Relaxed structures from a DFT study of Bi on Si's site in ZrSiO4 (I41/amd)

They can include metastable forms and reference structures, such as a clean host or a free molecule. Learned potentials proposed many of the starting structures, and made any amorphous part.

A periodic cell (BiO64Si15Zr16, charge +1), relaxed in HSE06 with forces of up to 0.14 eV/Å left:
96
Lattice="6.6226 -6.6226 5.988 6.6226 6.6226 5.988 -6.6226 -6.6226 5.988" pbc="T T T"
O -1.201 -1.606 2.655
O 1.213 -1.582 2.657
Si 0.005 -1.639 3.743
Zr 3.434 1.654 3.807
O 3.317 -2.861 4.16
O 3.35 -0.43 4.167
O 0.011 -2.87 4.8
O -0.001 -0.438 4.843
Zr 0.006 -4.967 5.236
Si 3.325 -1.648 5.237
O 4.53 -4.976 5.622
O -4.538 -4.965 5.651
O -2.095 -4.963 5.672
O 2.1 -4.965 5.673
O 4.575 1.655 5.688
O 2.133 1.656 5.769
O 2.111 -1.653 6.312
O 4.544 -1.624 6.304
Si -3.322 -4.969 6.733
Si 3.335 -4.969 6.728
Zr 0.007 -1.682 6.715
Zr 6.628 -1.543 6.668
Zr 6.628 4.888 6.681
O 6.577 -3.626 6.829
Si 3.366 1.656 6.79
O 6.604 -6.275 6.867
O 0.007 -6.177 7.129
O 0.009 -3.758 7.13
O 6.636 0.461 7.175
O 6.633 2.868 7.174
O -3.357 -6.176 7.819
O 3.37 -6.175 7.816
O -3.381 -3.765 7.824
O 3.388 -3.76 7.813
O 3.381 0.436 7.853
O 3.382 2.877 7.851
Zr -3.308 -8.273 8.229
Zr 3.324 -8.273 8.23
Si 0.019 -4.967 8.203
Bi 6.684 -4.923 8.228
Zr 3.323 -1.659 8.23
Si 6.629 1.666 8.258
O -1.213 -8.217 8.609
O 1.228 -8.214 8.609
O -1.215 -1.714 8.615
O 1.227 -1.712 8.614
O 5.42 -1.703 8.642
O 7.83 -1.741 8.635
O -1.185 -4.962 9.287
O 1.222 -4.963 9.286
O 5.42 1.657 9.332
O 7.839 1.66 9.33
O 5.323 -4.986 9.587
O 7.975 -5.004 9.635
Si 0.008 -8.231 9.671
Si 0.007 -1.697 9.677
Si 6.627 -1.675 9.727
Zr 9.915 1.656 9.745
Zr 3.242 -4.968 9.778
Zr 3.339 1.657 9.75
O 9.931 -0.453 10.143
O 3.309 -9.486 10.15
O 3.3 -7.053 10.155
O 3.298 -2.88 10.152
O 9.971 -2.884 10.156
O 3.309 -0.446 10.152
O 0.008 -9.467 10.688
O 0.005 -0.463 10.701
O 0.007 -7.024 10.774
O 0.008 -2.899 10.781
O 6.628 -2.891 10.809
O 6.638 -0.447 10.787
Zr -0.004 -11.593 11.059
Si 3.31 -8.273 11.224
Zr 0.02 -4.957 11.224
Si 3.311 -1.662 11.224
Si 9.946 -1.664 11.224
Zr 6.625 -4.976 11.394
O 2.076 -4.965 11.667
O 4.512 -4.969 11.746
O 2.09 -8.25 12.293
O 4.522 -8.285 12.303
O 2.093 -1.679 12.296
O 4.528 -1.66 12.296
O 8.732 -1.664 12.299
O 11.166 -1.673 12.292
Zr 6.631 -1.634 12.7
Si 3.279 -4.967 12.77
O 6.628 -6.199 13.177
O 6.628 -3.736 13.173
O 3.26 -6.189 13.832
O 3.264 -3.747 13.833
Zr 3.314 -8.283 14.218
Si 6.631 -4.966 14.218
O 5.398 -4.969 15.258
O 7.859 -4.968 15.264

A periodic cell (BiO64Si15Zr16, charge -1), relaxed in HSE06:
96
Lattice="6.6226 -6.6226 5.988 6.6226 6.6226 5.988 -6.6226 -6.6226 5.988" pbc="T T T"
O 0.543 0.23 0.703
O -1.19 -1.601 2.622
O 1.234 -1.653 2.705
Si -0.005 -1.644 3.741
Zr 3.197 1.645 3.78
O 3.329 -2.886 4.212
O 3.311 -0.448 4.172
O -0.028 -2.855 4.82
O -0.089 -0.41 4.802
Zr -0.008 -4.959 5.259
Si 3.304 -1.652 5.26
O -4.454 -4.822 5.576
O -2.074 -4.961 5.705
O 2.098 -4.977 5.699
O 4.544 -5.045 5.722
O 4.5 1.641 5.686
O 2.071 1.658 5.755
O 2.069 -1.631 6.306
O 4.506 -1.643 6.349
Zr 6.659 4.913 6.611
Si -3.331 -4.961 6.742
Zr -0.035 -1.655 6.716
Zr 6.6 -1.749 6.736
Si 3.307 -4.961 6.78
Si 3.306 1.654 6.781
O 6.613 -3.774 7.001
O -0.004 -6.171 7.171
O -0.006 -3.756 7.159
O 6.59 0.399 7.198
O 6.607 2.833 7.168
O -3.37 -6.204 7.785
O -3.379 -3.772 7.846
O 3.31 -3.724 7.819
O 3.332 2.885 7.84
O 3.338 -6.148 7.897
O 3.323 0.44 7.857
Zr -3.325 -8.292 8.25
Zr 3.318 -8.258 8.256
Bi 6.17 -5.379 8.254
Si -0.045 -4.959 8.256
Zr 3.285 -1.657 8.257
Si 6.617 1.627 8.252
O -1.229 -8.249 8.649
O -1.269 -1.78 8.596
O 1.177 -1.697 8.597
O 1.216 -8.245 8.667
O 5.373 -1.706 8.724
O 7.804 -1.701 8.66
O -1.273 -4.983 9.31
O 1.161 -4.967 9.341
O 5.403 1.665 9.336
O 7.82 1.665 9.35
O 7.792 -4.974 9.503
Si -0.015 -8.269 9.725
Si -0.05 -1.741 9.652
Zr 3.335 1.679 9.746
O 5.18 -4.392 9.838
Si 6.618 -1.661 9.766
Zr 9.92 1.633 9.79
Zr 3.242 -4.92 9.903
O 3.349 -9.458 10.134
O 3.306 -7.043 10.183
O 9.905 -2.885 10.194
O 3.141 -2.821 10.153
O 9.915 -0.463 10.174
O 3.282 -0.409 10.204
O -0.127 -0.492 10.626
O -0.013 -9.504 10.75
O -0.029 -7.074 10.821
O -0.01 -2.923 10.773
O 6.612 -0.404 10.804
O 6.774 -2.783 10.932
Zr 0.071 -11.635 11.158
Si 3.294 -8.269 11.24
Zr -0.066 -5.016 11.248
Si 3.304 -1.65 11.247
Zr 6.561 -4.884 11.338
Si 9.932 -1.662 11.257
O 2.029 -4.962 11.724
O 4.456 -5.11 11.872
O 2.069 -8.29 12.299
O 4.491 -8.285 12.325
O 2.135 -1.798 12.344
O 4.548 -1.68 12.286
O 11.159 -1.65 12.311
O 8.744 -1.606 12.365
Zr 6.633 -1.619 12.749
Si 3.211 -5.01 12.846
O 6.601 -6.204 13.185
O 6.591 -3.735 13.205
O 3.164 -6.223 13.907
O 3.263 -3.778 13.894
Zr 3.263 -8.313 14.242
Si 6.593 -4.982 14.243
O 5.372 -4.982 15.302
O 7.842 -4.976 15.277

A periodic cell (BiO64Si15Zr16, net moment 1 μB), relaxed in HSE06 with forces of up to 0.15 eV/Å left:
96
Lattice="6.6226 -6.6226 5.988 6.6226 6.6226 5.988 -6.6226 -6.6226 5.988" pbc="T T T"
O 0.465 0.245 0.752
O -1.176 -1.557 2.612
O 1.238 -1.657 2.673
Si 0.013 -1.637 3.728
Zr 3.265 1.654 3.762
O 3.339 -2.879 4.187
O 3.327 -0.441 4.154
O -0.011 -2.85 4.802
O -0.05 -0.394 4.778
Zr 0.008 -4.96 5.239
Si 3.32 -1.648 5.24
O -4.461 -4.868 5.572
O -2.067 -4.963 5.68
O 2.118 -4.984 5.677
O 4.572 -5.016 5.696
O 4.526 1.647 5.666
O 2.1 1.661 5.739
O 2.089 -1.625 6.292
O 4.528 -1.644 6.324
Zr 6.653 4.857 6.623
Si -3.315 -4.957 6.725
Zr -0.011 -1.658 6.706
Zr 6.623 -1.705 6.716
Si 3.332 -4.954 6.75
Si 3.335 1.658 6.768
O 6.643 -3.756 6.968
O 0.004 -6.169 7.143
O 0.002 -3.751 7.138
O 6.609 0.404 7.176
O 6.617 2.828 7.16
O -3.366 -6.188 7.783
O -3.345 -3.76 7.821
O 3.309 -3.73 7.805
O 3.349 0.443 7.84
O 3.361 2.888 7.825
O 3.418 -6.144 7.866
Zr -3.311 -8.282 8.23
Zr 3.329 -8.263 8.235
Bi 6.293 -5.301 8.238
Si -0.034 -4.958 8.223
Zr 3.31 -1.656 8.236
Si 6.633 1.619 8.244
O -1.211 -8.245 8.627
O 1.234 -8.228 8.642
O -1.235 -1.744 8.595
O 1.207 -1.705 8.592
O 7.831 -1.694 8.646
O 5.404 -1.712 8.684
O -1.249 -4.981 9.291
O 1.176 -4.976 9.306
O 5.422 1.66 9.324
O 7.841 1.655 9.329
O 7.839 -4.944 9.5
Si 0.004 -8.257 9.699
O 5.214 -4.499 9.724
Si -0.014 -1.721 9.653
Si 6.634 -1.661 9.742
Zr 3.352 1.671 9.735
Zr 3.205 -4.938 9.844
Zr 9.933 1.645 9.757
O 3.358 -9.459 10.121
O 3.217 -2.847 10.148
O 3.312 -7.036 10.166
O 9.93 -2.879 10.169
O 9.944 -0.451 10.15
O 3.306 -0.425 10.167
O 0.009 -9.492 10.728
O -0.046 -0.48 10.65
O -0.009 -7.066 10.8
O 0.002 -2.922 10.761
O 6.628 -0.412 10.787
O 6.723 -2.806 10.896
Zr 0.066 -11.597 11.11
Si 3.314 -8.265 11.223
Zr -0.047 -5.017 11.228
Si 3.317 -1.652 11.227
Si 9.949 -1.654 11.231
Zr 6.617 -4.903 11.343
O 2.047 -4.967 11.693
O 4.489 -5.013 11.804
O 2.089 -8.284 12.285
O 4.518 -8.27 12.303
O 2.121 -1.751 12.306
O 4.544 -1.661 12.287
O 11.177 -1.657 12.289
O 8.756 -1.608 12.334
Zr 6.639 -1.617 12.721
Si 3.248 -4.983 12.802
O 6.622 -6.193 13.162
O 6.629 -3.731 13.183
O 3.226 -6.204 13.859
O 3.264 -3.76 13.862
Zr 3.294 -8.297 14.22
Si 6.619 -4.973 14.221
O 5.398 -4.969 15.28
O 7.862 -4.965 15.259

A periodic cell (BiO64Si15Zr16, charge +1), relaxed in DD-RSH-CAM with forces of up to 0.25 eV/Å left:
96
Lattice="6.6226 -6.6226 5.988 6.6226 6.6226 5.988 -6.6226 -6.6226 5.988" pbc="T T T"
O -1.194 -1.604 2.656
O 1.207 -1.591 2.656
Si 0.006 -1.64 3.741
Zr 3.422 1.656 3.807
O 3.319 -2.852 4.16
O 3.347 -0.435 4.168
O 0.01 -2.861 4.801
O 0.006 -0.442 4.834
Zr 0.006 -4.966 5.235
Si 3.326 -1.647 5.237
O -4.525 -4.967 5.649
O 4.528 -4.969 5.631
O -2.1 -4.965 5.671
O 2.109 -4.965 5.671
O 4.564 1.656 5.686
O 2.141 1.656 5.765
O 2.12 -1.653 6.312
O 4.54 -1.627 6.303
Si -3.318 -4.968 6.733
Si 3.333 -4.967 6.729
Zr 0.009 -1.682 6.714
Zr 6.629 -1.554 6.668
Zr 6.628 4.878 6.673
Si 3.363 1.656 6.789
O 6.614 -6.283 6.861
O 6.611 -3.64 6.85
O 0.006 -6.169 7.132
O 0.007 -3.764 7.132
O 6.633 0.462 7.171
O 6.632 2.856 7.172
O -3.361 -6.167 7.818
O 3.37 -6.167 7.815
O -3.369 -3.768 7.819
O 3.38 -3.766 7.814
O 3.378 0.443 7.852
O 3.378 2.869 7.852
Zr -3.308 -8.272 8.229
Zr 3.324 -8.273 8.23
Si 0.012 -4.966 8.206
Bi 6.654 -4.953 8.228
Zr 3.325 -1.659 8.23
Si 6.629 1.659 8.255
O -1.206 -8.22 8.609
O 1.22 -8.219 8.608
O -1.206 -1.711 8.612
O 1.22 -1.711 8.611
O 5.428 -1.708 8.643
O 7.828 -1.722 8.641
O -1.185 -4.965 9.29
O 1.21 -4.965 9.288
O 5.428 1.656 9.329
O 7.833 1.658 9.327
O 5.315 -4.977 9.596
O 7.961 -4.975 9.613
Si 0.008 -8.234 9.672
Si 0.008 -1.697 9.674
Si 6.628 -1.671 9.728
Zr 9.915 1.657 9.746
Zr 3.231 -4.967 9.786
Zr 3.342 1.657 9.75
O 3.312 -9.478 10.15
O 9.939 -0.459 10.146
O 3.296 -7.059 10.155
O 3.295 -2.874 10.154
O 9.971 -2.877 10.156
O 3.313 -0.456 10.15
O 0.007 -9.458 10.693
O 0.007 -0.472 10.697
O 0.007 -7.035 10.775
O 0.007 -2.895 10.776
O 6.628 -2.877 10.812
O 6.634 -0.451 10.789
Zr 0.002 -11.59 11.057
Si 3.31 -8.271 11.224
Zr 0.016 -4.962 11.223
Si 3.311 -1.662 11.224
Si 9.948 -1.664 11.224
Zr 6.63 -4.97 11.393
O 2.081 -4.966 11.671
O 4.504 -4.967 11.75
O 2.098 -8.25 12.293
O 4.516 -8.278 12.3
O 2.099 -1.681 12.294
O 4.518 -1.659 12.298
O 8.742 -1.661 12.298
O 11.16 -1.678 12.292
Zr 6.631 -1.63 12.7
Si 3.279 -4.966 12.773
O 6.628 -6.188 13.173
O 6.629 -3.746 13.171
O 3.264 -6.18 13.836
O 3.265 -3.753 13.836
Zr 3.314 -8.283 14.218
Si 6.631 -4.966 14.218
O 5.409 -4.967 15.263
O 7.849 -4.967 15.267

A periodic cell (BiO64Si15Zr16, charge -1), relaxed in DD-RSH-CAM with forces of up to 0.23 eV/Å left:
96
Lattice="6.6226 -6.6226 5.988 6.6226 6.6226 5.988 -6.6226 -6.6226 5.988" pbc="T T T"
O 0.496 0.229 0.685
O -1.194 -1.6 2.633
O 1.221 -1.638 2.705
Si -0.009 -1.643 3.741
Zr 3.207 1.649 3.788
O 3.322 -2.873 4.211
O 3.308 -0.45 4.177
O -0.027 -2.849 4.82
O -0.078 -0.421 4.807
Zr -0.009 -4.961 5.26
Si 3.304 -1.65 5.26
O -4.446 -4.849 5.579
O -2.079 -4.963 5.705
O 2.104 -4.978 5.7
O 4.534 -5.033 5.716
O 4.496 1.644 5.687
O 2.084 1.661 5.76
O 2.081 -1.635 6.309
O 4.503 -1.644 6.343
Zr 6.653 4.912 6.597
Si -3.327 -4.96 6.743
Zr -0.031 -1.66 6.713
Zr 6.604 -1.742 6.729
Si 3.309 -4.964 6.78
Si 3.309 1.653 6.785
O 6.634 -3.77 6.99
O -0.005 -6.167 7.172
O -0.008 -3.768 7.156
O 6.593 0.407 7.2
O 6.608 2.826 7.169
O -3.373 -6.191 7.79
O -3.368 -3.773 7.839
O 3.321 -3.735 7.817
O 3.335 2.872 7.845
O 3.345 -6.15 7.886
O 3.326 0.445 7.858
Zr -3.333 -8.286 8.255
Zr 3.313 -8.263 8.255
Bi 6.205 -5.35 8.257
Si -0.041 -4.962 8.255
Zr 3.292 -1.665 8.254
Si 6.614 1.629 8.254
O -1.225 -8.248 8.648
O -1.258 -1.785 8.586
O 1.175 -1.717 8.593
O 1.204 -8.242 8.662
O 5.386 -1.706 8.719
O 7.804 -1.695 8.668
O -1.263 -4.982 9.308
O 1.155 -4.966 9.34
O 5.408 1.663 9.336
O 7.807 1.663 9.352
O 7.801 -4.95 9.513
Si -0.048 -1.746 9.642
Si -0.017 -8.266 9.721
Zr 3.335 1.673 9.748
O 5.178 -4.446 9.849
Si 6.618 -1.657 9.765
Zr 9.916 1.639 9.795
Zr 3.242 -4.925 9.916
O 3.338 -9.454 10.14
O 3.297 -7.052 10.186
O 9.912 -2.876 10.191
O 3.165 -2.821 10.161
O 9.919 -0.467 10.18
O 3.288 -0.424 10.196
O -0.12 -0.502 10.604
O -0.01 -9.491 10.745
O -0.025 -7.079 10.819
O -0.014 -2.92 10.766
O 6.613 -0.409 10.803
O 6.736 -2.776 10.93
Zr 0.071 -11.635 11.146
Si 3.293 -8.27 11.241
Zr -0.067 -5.017 11.248
Si 3.304 -1.649 11.248
Zr 6.561 -4.885 11.345
Si 9.929 -1.662 11.255
O 2.032 -4.966 11.732
O 4.448 -5.091 11.896
O 2.078 -8.285 12.304
O 4.487 -8.281 12.318
O 2.134 -1.78 12.337
O 4.53 -1.668 12.297
O 11.149 -1.657 12.309
O 8.747 -1.617 12.358
Zr 6.628 -1.618 12.747
Si 3.205 -5.005 12.856
O 6.603 -6.196 13.184
O 6.595 -3.747 13.204
O 3.162 -6.212 13.915
O 3.239 -3.779 13.901
Zr 3.265 -8.311 14.242
Si 6.592 -4.984 14.242
O 5.38 -4.977 15.301
O 7.831 -4.976 15.277

A periodic cell (BiO64Si15Zr16, net moment 1 μB), relaxed in DD-RSH-CAM with forces of up to 0.12 eV/Å left:
96
Lattice="6.6226 -6.6226 5.988 6.6226 6.6226 5.988 -6.6226 -6.6226 5.988" pbc="T T T"
O 0.401 0.252 0.735
O -1.178 -1.569 2.623
O 1.227 -1.644 2.672
Si 0.01 -1.638 3.728
Zr 3.276 1.657 3.771
O 3.334 -2.868 4.184
O 3.326 -0.444 4.158
O -0.01 -2.845 4.803
O -0.038 -0.408 4.786
Zr 0.007 -4.962 5.239
Si 3.321 -1.647 5.239
O -4.455 -4.891 5.577
O -2.073 -4.963 5.679
O 2.124 -4.98 5.676
O 4.56 -5.006 5.692
O 4.524 1.648 5.67
O 2.112 1.663 5.746
O 2.101 -1.633 6.294
O 4.524 -1.643 6.32
Zr 6.647 4.858 6.615
Si -3.313 -4.957 6.725
Zr -0.006 -1.663 6.705
Zr 6.626 -1.693 6.708
Si 3.331 -4.958 6.75
Si 3.338 1.657 6.773
O 6.664 -3.746 6.957
O 0.004 -6.163 7.144
O 0.002 -3.762 7.137
O 6.612 0.415 7.177
O 6.619 2.824 7.16
O -3.365 -6.176 7.787
O -3.34 -3.764 7.815
O 3.323 -3.741 7.806
O 3.351 0.449 7.842
O 3.363 2.875 7.832
O 3.402 -6.146 7.856
Zr -3.315 -8.276 8.233
Zr 3.324 -8.268 8.234
Bi 6.331 -5.263 8.237
Si -0.029 -4.96 8.223
Zr 3.315 -1.661 8.234
Si 6.631 1.624 8.244
O -1.205 -8.241 8.624
O 1.221 -8.228 8.635
O -1.224 -1.745 8.589
O 1.204 -1.715 8.589
O 5.415 -1.711 8.68
O 7.827 -1.687 8.652
O -1.238 -4.979 9.29
O 1.171 -4.973 9.306
O 5.428 1.659 9.323
O 7.829 1.656 9.33
O 7.848 -4.925 9.509
Si -0.011 -1.723 9.647
Si 0.003 -8.254 9.694
O 5.219 -4.565 9.743
Si 6.634 -1.659 9.742
Zr 3.352 1.666 9.738
Zr 9.928 1.648 9.761
Zr 3.205 -4.944 9.851
O 3.348 -9.455 10.127
O 3.304 -7.047 10.166
O 9.938 -2.87 10.166
O 3.23 -2.847 10.153
O 9.946 -0.457 10.156
O 3.311 -0.439 10.162
O -0.039 -0.488 10.636
O 0.01 -9.479 10.721
O -0.006 -7.068 10.796
O 0 -2.917 10.756
O 6.628 -0.419 10.787
O 6.7 -2.801 10.891
Zr 0.063 -11.592 11.099
Si 3.312 -8.267 11.224
Zr -0.044 -5.014 11.227
Si 3.315 -1.653 11.227
Si 9.947 -1.657 11.23
Zr 6.622 -4.906 11.353
O 2.052 -4.969 11.699
O 4.48 -5.006 11.817
O 2.098 -8.276 12.289
O 4.512 -8.268 12.299
O 2.122 -1.738 12.301
O 4.529 -1.657 12.293
O 11.166 -1.665 12.288
O 8.759 -1.619 12.328
Zr 6.635 -1.617 12.717
Si 3.246 -4.98 12.808
O 6.625 -6.184 13.162
O 6.628 -3.742 13.182
O 3.225 -6.193 13.865
O 3.254 -3.764 13.866
Zr 3.295 -8.296 14.221
Si 6.618 -4.973 14.222
O 5.407 -4.966 15.28
O 7.851 -4.963 15.26

A periodic cell (BiO64Si15Zr16, atomic moments summing to 0.9 μB), relaxed in r2SCAN:
96
Lattice="6.6226 -6.6226 5.988 6.6226 6.6226 5.988 -6.6226 -6.6226 5.988" pbc="T T T"
O -1.211 -1.622 2.661
O 1.226 -1.605 2.704
O 1.418 1.134 3.743
Si -0.012 -1.65 3.754
Zr 3.426 1.622 3.857
O 3.32 -2.896 4.187
O 3.419 -0.467 4.161
O -0.007 -2.904 4.794
O -0.114 -0.507 4.907
Zr -0.007 -4.974 5.24
Si 3.306 -1.662 5.239
O 4.46 -5.083 5.571
O -2.113 -4.951 5.68
O 2.063 -4.975 5.685
O -4.579 -4.911 5.708
O 4.583 1.653 5.712
O 2.13 1.707 5.816
O 2.072 -1.648 6.291
O 4.501 -1.548 6.317
Zr 6.59 -1.542 6.621
Si -3.327 -4.983 6.749
Si 3.317 -4.98 6.724
O 6.098 -3.551 6.737
Zr -0.017 -1.696 6.734
Zr 6.624 5.027 6.721
Si 3.376 1.67 6.811
O 6.603 -6.169 6.979
O -0.001 -6.191 7.143
O -0.001 -3.764 7.148
O 6.633 0.482 7.166
O 6.638 2.915 7.179
O -3.305 -6.21 7.801
O 3.347 -6.179 7.817
O 3.363 -3.742 7.774
O -3.417 -3.791 7.866
O 3.354 0.444 7.868
O 3.4 2.894 7.864
Zr -3.309 -8.284 8.236
Zr 3.331 -8.259 8.233
Si 0.042 -4.979 8.223
Bi 7.007 -4.586 8.232
Zr 3.306 -1.655 8.23
Si 6.612 1.697 8.243
O -1.21 -8.237 8.599
O 1.24 -8.189 8.602
O 7.799 -1.767 8.601
O 1.214 -1.691 8.633
O -1.238 -1.708 8.65
O 5.381 -1.648 8.666
O -1.172 -4.96 9.3
O 1.262 -4.954 9.286
O 5.399 1.654 9.323
O 7.826 1.654 9.319
O 5.423 -4.985 9.486
Si 0.015 -8.216 9.655
Zr 3.374 -4.967 9.745
Si -0.004 -1.676 9.702
Si 6.607 -1.672 9.717
Zr 9.895 1.637 9.732
Zr 3.31 1.665 9.758
O 3.299 -2.875 10.144
O 9.879 -0.476 10.123
O 3.301 -9.489 10.155
O 3.318 -7.053 10.176
O 9.928 -2.903 10.168
O 3.28 -0.428 10.181
O 0.053 -9.462 10.65
O -0.008 -0.438 10.726
O -0.003 -7.009 10.755
O 0.008 -2.871 10.799
O 6.678 -2.922 10.76
O 6.641 -0.456 10.785
Zr -0.072 -11.586 11.117
Si 3.298 -8.282 11.231
Zr 0.052 -4.917 11.226
Si 3.303 -1.665 11.227
Si 9.931 -1.67 11.223
Zr 6.628 -5.038 11.337
O 2.098 -4.958 11.655
O 4.532 -4.975 11.729
O 2.065 -8.285 12.286
O 4.493 -8.333 12.331
O 2.093 -1.67 12.31
O 4.54 -1.686 12.273
O 8.724 -1.667 12.3
O 11.16 -1.651 12.279
Zr 6.633 -1.658 12.698
Si 3.292 -4.971 12.752
O 6.619 -6.212 13.19
O 6.628 -3.739 13.165
O 3.258 -6.206 13.804
O 3.277 -3.754 13.821
Zr 3.299 -8.291 14.221
Si 6.628 -4.963 14.221
O 5.379 -4.973 15.252
O 7.851 -4.966 15.278
